At the SCAN+rVV10 level, wurtzite ZnTe (+3.38% shear, axes [1$\bar{1}$00] and [11$\bar{2}$0]) shows a theoretical smallest direct gap of 1.585 eV. In experiments on ZnTe (P63mc), the band gap is 2.3 eV (nanostructure, micro-photoluminescence of single nanowires at room temperature). According to HISS, AgGaSnSe4 (space group I-4) has a theoretical smallest direct gap of 2.228 eV. According to DFT-HSE06, Au2InAlTe4 (space group I-4) has a theoretical smallest direct gap of 0.578 eV and a hole mass (harmonic mean over directions) of 0.142 m_e. At the r2SCAN0 level, tetragonal PbTa$_{2}$O$_{6}$ (space group P4/mmm) shows a theoretical smallest direct gap of 4.905 eV. According to DFT-HSE06, cubic NbPtGa (space group F$\bar{4}$3m) (under uniaxial strain of +2% in the [001] direction) has a theoretical smallest direct gap of 0.932 eV. According to GLLB-SC, cubic Hf3N4 (space group I-43d) (+1.5% uniaxial strain along [110]) has a theoretical smallest direct gap of 2.238 eV. In experiments on unstrained Hf3N4 (I-43d), the band gap is 1.8 eV (at an unstated temperature, by x-ray absorption and emission). At the DD-r2SCANH level, 3R-GaSe (under uniaxial strain of -2% in the [1$\bar{1}$00] direction) shows a theoretical smallest direct gap of 2.425 eV. Measurements on unstrained GaSe (R3m) find a band gap of 2.0 eV. According to r2SCANh, InS (space group R3m) has a theoretical smallest direct gap of 1.753 eV. In experiments on InS (β, orthorhombic), the smallest direct gap is 2.58 eV. At the DFT-PBEsol level, monoclinic Mg$_{4}$SSe$_{2}$Te (space group C2/m) shows a theoretical smallest direct gap of 1.044 eV. At the DFT-HSE06 level, rhombohedral LaAlO$_{3}$ shows a theoretical smallest direct gap of 5.376 eV. Experiment gives it a band gap of 5.6 eV (single crystal, optical measurement). According to DFT-HSE06, rhombohedral YGaF$_{6}$ (space group R$\bar{3}$) (cell parameters taken from InGaF$_{6}$) has a theoretical smallest direct gap of 9.572 eV. According to evGW0@r2SCAN, hexagonal SrTe (space group P6$_{3}$/mmc) has a theoretical smallest direct gap of 3.606 eV. Measurements on SrTe (Fm-3m) find a smallest direct gap of 3.6 eV (optical spectroscopy). According to TM, orthorhombic N (space group Cmcm) (+3% axial strain along [010] at fixed cross-section) has a theoretical smallest direct gap of 7.621 eV. When N2 (Pa-3) is measured, the optical gap is 8.5 eV (film, 6 K, VUV absorption). At the WC level, CaAg2Se2 (space group P-3m1) shows a theoretical smallest direct gap of 0.403 eV. According to DFT (LDA), monoclinic Rb$_{2}$TlInBr$_{4}$ (space group P2/m) (cell parameters taken from K$_{2}$TlInBr$_{4}$) has a theoretical smallest direct gap of 2.471 eV. At the DFT-HSE06 level, orthorhombic SnSTe (space group I2$_{1}$2$_{1}$2$_{1}$) (under uniaxial strain of -1% in the [100] direction) shows a theoretical smallest direct gap of 1.879 eV, an energy relative to the unstrained cell of 0.196 meV/atom and a uniaxial stress, positive in tension of -0.170 GPa.